Computed values

When unstrained GaS (hexagonal, P63/mmc) is measured, the smallest direct gap is 3.05 eV. We ran HSE06+D3(BJ) on β-gallium monosulfide (-0.75% uniaxial strain along [0001]) and found that its computed smallest direct gap is 2.707 eV.
As measured, unstrained CdSe (P63mc) has a band gap of 1.7 eV (300 K). We ran HSE12 on B1 cadmium(II) selenide (-1% biaxial strain in the (001) plane) (remark: doubtful) and found that its computed smallest direct gap is 2.131 eV.
When Cu2ZnSnS4 (copper zinc tin sulphide) in I-42m, no. 121 is calculated with HSE06, the computed smallest direct gap is 1.163 eV.
We ran DD-r2SCANH on BeMg4SSe4 in R3m and found that its computed smallest direct gap is 4.515 eV.
We ran r2SCAN+D4 on BiInS6Sb2 in Cm, no. 8 (at 4 GPa) and found that its computed smallest direct gap is 1.069 eV.
We ran HSE06 on F2GePb2Te2 in P-4m2, no. 115 (on the lattice of Ba2GeTe2F2) and found that its computed smallest direct gap is 0.963 eV.
We ran HSE06 on GeO7Sc2Sn in Cm, no. 8 and found that its computed smallest direct gap is 5.503 eV.
When CsKWO2F4 in Cm is calculated with r²SCAN, the computed smallest direct gap is 3.317 eV.
When RbHS (rubidium bisulfide) in R3m, no. 160 (on the lattice of CsHS) is calculated with TPSS, the computed smallest direct gap is 3.253 eV.
We ran PBEsol0+SOC on AsBaH in P21/m, no. 11 and found that its computed smallest direct gap is 1.657 eV, its shear modulus (Hill average) is 19.22 GPa, its Young's modulus (Hill average) is 48.46 GPa, its Poisson's ratio (Hill average) is 0.260, its longitudinal speed of sound in a polycrystal is 3.569 km/s and its transverse speed of sound in a polycrystal is 2.031 km/s.
When Ag2GeS2Te in Cmc21, no. 36 (+4.5% shear strain between [010] and [001]) is calculated with HLE16, the computed smallest direct gap is 1.318 eV.
When PbCd5S6 (lead cadmium sulfide) in R3, no. 146 is calculated with M05-2X, the computed smallest direct gap is 4.606 eV.
We ran r2SCAN+D3(BJ) on ordered K2Se0.5Te0.5 in R-3m, no. 166 and found that its computed smallest direct gap is 2.509 eV.
Measurements on unstrained WSnO4 (β, P213) find a band gap of 2.7 eV (approximate). When WSnO4 (tungsten tin oxide) in Pnna, no. 52 (+2.25% biaxial strain in the (100) plane) is calculated with TASK (remark: doubtful: the cell may not be fully relaxed), the computed smallest direct gap is 2.320 eV.
When Ba6Bi3Br2I in C2/m, no. 12 (on the lattice of Sr6Bi3IBr2) is calculated with SCAN, the computed smallest direct gap is 0.764 eV.
We ran PBEsol on Al5As4In2P3 in R3m, no. 160 and found that its computed smallest direct gap is 1.409 eV.
We ran MGGAC on BiSbSe3 in R3m (at 3 GPa) and found that its computed smallest direct gap is 0.481 eV.
When ordered Sr0.5Ca0.5Br2 in Cmmm, no. 65 (on the lattice of SrCaCl4) is calculated with evGW@r2SCAN, the computed smallest direct gap is 8.184 eV.
When NbCoSi in F-43m is calculated with r2SCAN50, the computed smallest direct gap is 3.905 eV.
We ran HSE06 on AsCa3GaO3 in P63/mmc, no. 194 and found that its computed smallest direct gap is 1.553 eV.
We ran HSE06 on YGaAl2N4 (yttrium gallium aluminum nitride) in P-42m, no. 111 and found that its computed smallest direct gap is 3.853 eV.
When Au3BiKNa2Sb in R3m, no. 160 is calculated with r2SCANh, the computed smallest direct gap is 0.799 eV.
When NaAgF2 (sodium silver fluoride) in P21/m, no. 11 (+1% uniaxial strain along [100]) is calculated with GW (G0W0@HSE06), the computed smallest direct gap is 4.637 eV.
When BeHg3S2Se2 in Fmm2, no. 42 (+1% biaxial strain in the (001) plane) is calculated with HSE06, the computed smallest direct gap is 1.048 eV, the energy relative to the unstrained cell is 0.964 meV/atom and the mean in-plane stress, positive in tension is 0.642 GPa.
We ran HSE06+D3(BJ) on At2Br in C2 and found that its computed smallest direct gap is 1.526 eV.
When Ba3SrTa2O9 (barium strontium tantalum oxide) in P-3m1, no. 164 (+2% biaxial strain in the (0001) plane, other dimensions held) is calculated with vdW-DF-cx, the computed smallest direct gap is 3.307 eV.
When AlPbO3 (aluminum lead oxide) in P-31m, no. 162 (on the lattice of AlGeO3) is calculated with PBEsol, the computed smallest direct gap is 1.089 eV.
When Au2KPSe4 in I222, no. 23 (at 3 GPa) is calculated with HSE06, the computed smallest direct gap is 1.200 eV.
When HSbSr2 in P4/nmm, no. 129 (on the lattice of Ca2SbH) is calculated with HSE06, the computed smallest direct gap is 1.256 eV.
When hexagonal trilithium phosphide in P63/mmc, no. 194 is calculated with HSE06@PBE, the computed smallest direct gap is 2.848 eV.
We ran DD-PBE0+SOC on Bi2WO6 (bismuth tungsten oxide) in Aea2, no. 41 (at 8 GPa) and found that its computed smallest direct gap is 2.899 eV.
Experiment gives TeO2 (alpha-TeO2 (paratellurite), P41212) at ambient pressure a smallest direct gap of 3.79 eV (powder, diffuse reflectance spectroscopy). We ran HSE06 on TeO2 in C2 (at 1.5 GPa) and found that its computed smallest direct gap is 4.283 eV.